When Ti2TaZnC2 [P6_3/mmc] is calculated with DFT (r2SCAN), the calculated density is 7.85 g/cc and the Fermi-level density of states is 0.443 per eV per atom.

When Na3PS4 (sodium thiophosphate) [I-43m] is calculated with DFT (r2SCAN), the volume is 21.2 Å³ per atom. Experimentally, Na3PS4 (P-421c) has a volume of 21.44 Å³/atom (300 K, diffraction).

We ran DFT (r2SCAN) on CsCeCdSe3 [Cmcm] and found that its enthalpy of formation is -1.63 eV per atom.

When Cu2TiS2 [P-3m1] is calculated with r2SCAN+rVV10, the magnetization M is 0.00 μ_B/atom.

We ran DFT (r2SCAN) on NbCoGe [Pnma] and found that its enthalpy of formation is -0.42 eV per atom.

When KLi2Bi [Pmmn] is calculated with r2SCAN+rVV10, the volume is 28.5 Å³ per atom.

When Zr2BI2 [P-3m1] is calculated with r2SCAN+rVV10, the computed bandgap energy is 0.00 eV.

We ran hybrid DFT (HSE06) on cation-ordered rock-salt lithium orthoniobate and found that its computed Eg^dir is 5.65 eV, its calculated density is 4.00 g/cc and its E_compound − E_competing phases is -31 meV per atom.

When BaRuSbF [P4/nmm] is calculated with DFT (r2SCAN), the modulus of rigidity (G) is 32 GPa and the elastic modulus is 83 GPa.

We ran hybrid DFT (HSE06) on Tl3CdSbO5 [C2/m] and found that its computed Eg^dir is 2.35 eV.

We ran LAK on Ca2BeP2 [Ibam] and found that its volume is 20.2 Å³ per atom.

We ran DFT (PBEsol) on ilmenite-type TiSnO3 and found that its magnetization M is 0.00 μ_B/atom.

When CaZn2Sn2 [I4/mmm] is calculated with DFT (r2SCAN), the calculated density is 5.83 g/cc, the E_compound − E_competing phases is 82 meV per atom, the E_coh is 2.60 eV per atom and the Fermi-level density of states is 0.19 per eV per atom.

We ran r2SCAN+rVV10 on OsO2F [C222_1] and found that its enthalpy of formation is -1.36 eV per atom.

We ran G0W0 with the Wannier-Mott model (from r2SCAN) on Rb2Al2Se3S [P1] (remark: with the Wannier-Mott model standing in for that equation) and found that its computed Eg^opt (G0W0+BSE) is 4.55 eV.

We ran hybrid DFT (HSE06) on BaTiS3 (barium titanium sulfide) [Cmc2_1] and found that its computed bandgap energy is 0.56 eV. In experiments on BaTiS3 (hexagonal, P63cm), the band gap is 0.3 eV (approximate value).